{"compound": "Ca16Mg7TiBi16", "space_group": "P1", "method": "r2SCAN+rVV10", "modulus of rigidity (G) [GPa]": 21, "Young's modulus E [GPa]": 51}
{"compound": "Er2Si2O7", "space_group": "P21/c", "method": "r²SCAN", "modulus of rigidity (G) [GPa]": 71, "Young's modulus E [GPa]": 185, "experiment": "Young's modulus 144 GPa (polycrystal, nanoindentation)"}
{"compound": "Y2Au3Cd3", "space_group": "R3m", "method": "r²SCAN", "modulus of rigidity (G) [GPa]": 16, "Young's modulus E [GPa]": 45}
{"compound": "SiAs4Se8", "space_group": "P-4", "method": "r2SCAN+rVV10", "modulus of rigidity (G) [GPa]": 9, "Young's modulus E [GPa]": 22}
{"compound": "Nb2SeF14", "space_group": "P21/c", "method": "r2SCAN+rVV10", "modulus of rigidity (G) [GPa]": 6, "Young's modulus E [GPa]": 16}
{"compound": "MgPd14Sn", "space_group": "P4/mmm", "method": "r²SCAN", "modulus of rigidity (G) [GPa]": 47, "Young's modulus E [GPa]": 128}
{"compound": "KAlTe2", "space_group": "I4/mcm", "method": "r²SCAN", "modulus of rigidity (G) [GPa]": 14, "Young's modulus E [GPa]": 34}
{"compound": "Hg8Cd15PdSe16S8", "space_group": "P1", "method": "r2SCAN+rVV10", "modulus of rigidity (G) [GPa]": 13, "Young's modulus E [GPa]": 37}
{"compound": "Mg4Hg11MnSe16", "space_group": "I-42m", "method": "r2SCAN+rVV10", "modulus of rigidity (G) [GPa]": 13, "Young's modulus E [GPa]": 37}
{"compound": "AgBrF5", "space_group": "P-1", "method": "r2SCAN+D4", "modulus of rigidity (G) [GPa]": 10, "Young's modulus E [GPa]": 25}
{"compound": "paraelectric SbSI", "space_group": "Pnma", "method": "r2SCAN+rVV10", "modulus of rigidity (G) [GPa]": 12, "Young's modulus E [GPa]": 31}
{"compound": "Ti3Ga2N", "space_group": "P4132", "method": "r²SCAN", "modulus of rigidity (G) [GPa]": 109, "Young's modulus E [GPa]": 269}